First-principles data

We ran DFT (LDA) on InSbNAs (No. 160) and found that its volume is 21 Å3/atom.
We ran r2SCAN+SOC on AgCdBi (No. 12) and found that its volume is 26 Å3/atom.
We ran WC on orthorhombic SrCuO2 ((010)-plane biaxial strain: -1%) and found that its volume is 14 Å3/atom.
We ran WC on fluorite-type iron disilicide ((001)-plane biaxial strain: +2.4%) and found that its volume is 13 Å3/atom. Measurements on unstrained FeSi2 (P4/mmm) find a volume of 12.47 Å³/atom (diffraction).
We ran DFT (LDA) on Mg2La2Pd (No. 139) ((001)-plane biaxial strain: +3%) and found that its volume is 26 Å3/atom.
We ran DFT-PBEsol on SrHg2In2 (No. 139) and found that its volume is 26 Å3/atom.
When Ca3PbS4 (No. 123) (at p = 4 GPa) is calculated with PET-OMAD-S (machine-learned potential), the volume is 22 Å3/atom.
When KAlC2O6 (No. 148) is calculated with vdW-DF2, the volume is 12 Å3/atom.
When Mg2BeTe3 (Cc) is calculated with HSEsol+SOC, the volume is 29 Å3/atom.
We ran DFT-r2SCAN on TaNb2Mo5 (I4/mmm) (-1% biaxial strain in the (001) plane) and found that its volume is 16 Å3/atom.
When ZrSiC2 (No. 160) is calculated with DFT-r2SCAN, the volume is 13 Å3/atom.
We ran DFT (LDA) on ordered Hf0.75Zr0.25GeSb (No. 107) (at p = 4 GPa) and found that its volume is 19 Å3/atom.
When diniobium carbide (No. 164) ((10-10)-plane biaxial strain: +0.8%) is calculated with SevenNet-0 (machine-learned potential), the volume is 14 Å3/atom.
We ran DFT-HSE06 on IrCoGe4 (No. 123) and found that its volume is 16 Å3/atom.
When MoPtAl2 (P4/mmm) (-1% biaxial strain in the (001) plane) is calculated with rSCAN, the volume is 15 Å3/atom.
We ran DFT-HSE06 on NaLiTeO4 (I-4) (+0.8% uniaxial strain along [110]) and found that its volume is 17 Å3/atom.
We ran HISS+SOC on AlNO4 (No. 4) and found that its volume is 11 Å3/atom.
When Ca4Al3CoO10 (No. 5) is calculated with DFT-PBEsol, the volume is 11 Å3/atom.
We ran DFT-PBEsol on Ni6Cu2C (No. 225) and found that its volume is 10 Å3/atom.
We ran MACE-MPA-0 (machine-learned potential) on V2WSi2 (P4/mbm) and found that its volume is 13 Å3/atom.
We ran MS-B86bl on LiYAuGa (No. 216) and found that its volume is 18 Å3/atom.
We ran mBEEF on B2 LuZn (Pm-3m) and found that its volume is 21 Å3/atom. As measured, it has a volume of 21.27 Å³/atom (diffraction).
When SrCaMgPAs (No. 36) (at p = 1 GPa) is calculated with DFT (LDA), the volume is 24 Å3/atom.
When In2SnS (I-42d) is calculated with DFT (LDA), the volume is 30 Å3/atom.